Q: What does GLLB-SC give for Na2LiClBr2 in P3m1 (-1% biaxial strain in the (0001) plane)?
A: The calculated E_gap is 7.9 eV.

Task: estimate the HSE06@PBE result for A-lanthanum oxide (-1.6% biaxial strain in the (0001) plane).
Answer: calculated E_gap 5.8 eV
In experiments on unstrained La2O3 (P-3m1), the band gap is 6.0 eV (indirect, approximate).

Q: What does SCAN give for Co3NiSi8 in Pm-3m (remark: doubtful: it includes the strain energy of another functional's geometry)?
A: The formation enthalpy is -0.4 eV per atom.

Task: estimate the SCAN result for PbGeSiO6 in P2.
Answer: orientationally averaged effective hole mass (harmonic average) 2.866 mₑ

Task: estimate the GGA-PBE result for monoclinic zirconia (at 7.5 GPa).
Answer: volume 11 A^3/atom
In experiments on ZrO2 (P21/c) at ambient pressure, the volume is 11.72 Å³/atom (diffraction).

Task: estimate the GGA-PBE result for KNaLi2Se2 in P4mm (-2% biaxial strain in the (001) plane).
Answer: calculated lowest direct bandgap 2.141 eV

Task: estimate the GFN1-xTB (tight binding) result for boron nitride in P-6m2 (+0.8% biaxial strain in the (0001) plane).
Answer: volume 9 A^3/atom
Experimentally, unstrained BN (F-43m) has a volume of 5.91 Å³/atom (diffraction).

Q: What does GGA-PBE give for Mg10Al3Cd in Cm?
A: The mean distance between the cadmium site and the 10 closest atoms is 3.014 Å.

Task: estimate the HSE result for GeSi2O6 in C222 (on the lattice of SnSi2O6).
Answer: calculated E_gap 5.4 eV

Q: What does r²SCAN+rVV10 give for Sn2GeSiN4 in P21 (on the lattice of Zn2GeSiN4)?
A: The calculated lowest direct bandgap is 0.404 eV.

Task: estimate the PET-OMAD-S+D3(BJ) (machine-learned potential) result for GeSi2N4 in Pm (-3% uniaxial strain along [001]).
Answer: elastic strain energy 7.654 meV atom⁻¹ and applied uniaxial stress (σ > 0 for tension) -7.223 GPa

Q: What does MACE-MPA-0 (machine-learned potential) give for RbCuTiN2 in P-4m2?
A: The formation enthalpy is -0.5 eV per atom.